Computed values

TiSi3C4 (space group P3m1, #156)
functional: GLLB-SC
orientationally averaged effective hole mass (harmonic average): 0.819 m_e

TiAs2S6 (space group R3, #146)
functional: SCAN0
calculated energy gap: 3.09 eV

Li4ZnCuAl2 (space group Cmmm, #65)
functional: HSE06
calculated energy gap: 0.00 eV

NiPtSn2 (space group P-3m1)
functional: PBEsol
ΔHf: -0.47 eV atom⁻¹

ZrTiSnS6 (space group P3m1, #156), uniaxial strain ∥ [11-20]: -2%
functional: PET-OMAD-S+D3(BJ) (machine-learned potential)
mean atomic volume: 19.3 A^3/atom

MgLaPt2Zn2 (space group P-3m1, #164)
functional: PBEsol
mean atomic volume: 18.8 A^3/atom

Ni2SnPb7 (space group C2)
functional: PBEsol
calculated energy gap: 0.00 eV

TiFeNiSi2 (space group I-4m2)
functional: HSE06
elastic stiffness constant C33: 366.2 GPa
elastic stiffness constant C44: 88.66 GPa
ν (Hill average): 0.285
polycrystalline P-wave velocity: 7.533 km/s
transverse acoustic velocity vT in polycrystalline form: 4.133 km/s
elastic-constant Debye temperature TD: 589.6 K

La4Ga3Si5 (space group Cm)
functional: PBEsol
bulk modulus B: 81 GPa

γ-H4NBr, uniaxial strain ∥ [100]: +1.5%
functional: r²SCAN+D3(BJ)
remark: without LO-TO splitting
top zone-centre optical mode: 3268 cm^-1
measured: unstrained H4NBr (phase II, disordered cubic (CsCl type), P-43m): highest zone-centre phonon = 3135 cm⁻¹ (single crystal, 300 K, F2 N-H stretch (nu3), highest Raman-active fundamental, Raman scattering)

Nb5Pt (space group Cmmm)
functional: PBEsol
remark: without LO-TO splitting
top zone-centre optical mode: 245 cm^-1

LaGe2 (space group I41/amd, #141), fixed LaSi2 cell
functional: HSE06
density of states N(E) averaged over approximately EF ± 0.2 eV: 0.348 states/eV per atom

RbI (space group P63/mmc)
functional: r²SCAN
remark: without LO-TO splitting
top zone-centre optical mode: 91 cm^-1
measured: RbI (Fm-3m): highest zone-centre phonon = 76 cm⁻¹ (film, far-infrared transmission)

BaSrAg4Ge2Si2 (space group Amm2)
functional: r²SCAN
mass per unit volume: 6.591 g/cc
avg. NN distance rNN: 2.693 Å
unit-cell parameter a: 6.373 Å
cell length b: 6.388 Å
unit-cell parameter c: 10.62 Å
average distance from Sr to its 16 nearest neighbors: 3.441 Å

SrCu2 (space group P6/mmm, #191), fixed SrZn2 cell
functional: LDA
lowest zone-center optical phonon frequency (negative if imaginary): 120.2 cm^-1

Be2ZnSe2Te (space group I-4m2, #119)
functional: r²SCAN+SOC
electron band mass: 0.39 m_e